Simulation summary

When NiAs-type CuSn (uniaxial strain ε = -1.5% along [0001]) is calculated with r²SCAN+SOC, the density of states N(E) averaged over approximately E_F ± 0.2 eV is 0.315 states/eV per atom, the average band velocity magnitude at E_F is 11.79 10⁵ m/s and the axial stress under uniaxial loading (tensile positive) is -2.134 GPa. When SrI2 (space group Pnma, No. 62) (uniaxial strain ε = +0.75% along [100]) is calculated with PBE, the unit cell dimension a is 12.67 Å, the b lattice parameter is 5.025 Å, the c-axis length is 8.504 Å, the ρ is 4.189 g/cm3, the average nearest-neighbor distance is 3.354 Å and the d_min(Sr–first shell) is 3.328 Å. As measured, SrI2 (Pnma) has a = 12.328, b = 4.92, c = 8.384 Å (diffraction, on the paper's own axes). As measured, unstrained SrI2 (Pbca) has a density of 4.5 g/cm³ (single crystal, approximate). When Ti3SrBa2O9 (space group P4mm, No. 99) is calculated with PBE, the unit cell dimension a is 3.976 Å, the c-axis length is 12.44 Å, the ρ is 5.489 g/cm3, the average nearest-neighbor distance is 2.084 Å, the d_min(Sr–first shell) is 2.690 Å and the maximum first-shell Sr–neighbour separation r_max is 2.921 Å. When AlZr3C2 (space group P6_3/mmc, No. 194) (lattice fixed to that of Ti3AlC2) is calculated with PBE, the density of states N(E) averaged over approximately E_F ± 0.4 eV is 0.425 states/eV per atom. We ran LDA on CuScKO3 (space group Imm2, No. 44) and found that its density of states N(E) averaged over approximately E_F ± 0.2 eV is 0.167 states/eV per atom. We ran PBEsol on SnC2O6 (space group C2, No. 5) (+1.5% shear, axes [001] and [010]) and found that its average nearest-neighbor distance is 1.446 Å, its d_min(O–first shell) is 1.362 Å and its maximum first-shell O–neighbour separation r_max is 1.436 Å. We ran r2SCAN on Mo2VGeSi5 (space group Cm, No. 8) and found that its formation enthalpy is -0.36 eV/atom. When Ni2CoFe (space group Pmm2, No. 25) (under biaxial strain of +2.4% in the (010) plane) is calculated with PET-OMat-S (machine-learned potential), the strain-induced change in total energy is 8.509 meV per atom and the direction-averaged in-plane stress σ_ip (positive for tension) is 4.851 GPa. We ran PBE+U on NaLi2VF8 (space group Cmcm) and found that its formation enthalpy is -2.95 eV/atom. We ran PBE on ZnLi (space group R-3m, No. 166) (P = 1.5 GPa) and found that its density of states N(E) averaged over approximately E_F ± 0.2 eV is 0.324 states/eV per atom and its average band velocity magnitude at E_F is 9.822 10⁵ m/s. We ran GFN1-xTB (tight binding) on ordered In0.75Al0.25P (space group R3m, No. 160) (under biaxial strain of -1% in the (0001) plane) and found that its volume per atom is 24.8 A^3/atom. When B2 MgLi is calculated with WC, the density of states N(E) averaged over approximately E_F ± 0.2 eV is 0.411 states/eV per atom and the average band velocity magnitude at E_F is 8.948 10⁵ m/s. We ran PBEsol on CrLuO3 (space group Pnma, No. 62) (+3% biaxial (001) strain at constant perpendicular cell length) (remark: not the ground state) and found that its highest spin moment of any atom is 2.363 μB and its direction-averaged in-plane stress σ_ip (positive for tension) is 13.10 GPa. When unstrained CrLuO3 (Pnma) is measured, the ordered moment is 2.51 μB (for Cr, 4.2 K). We ran PBE on CdMnTe2 (space group P3m1) (at 1.5 GPa) and found that its highest spin moment of any atom is 4.882 μB. We ran PET-OMat-S (machine-learned potential) on Ga4NbHf (space group Pmmm, No. 47) and found that its frequency of the lowest Γ-point optical mode (negative values denote imaginary frequencies) is 38.04 cm^-1. When W3NbSi4 (space group Pmm2, No. 25) is calculated with PBEsol, the volume per atom is 15.0 A^3/atom.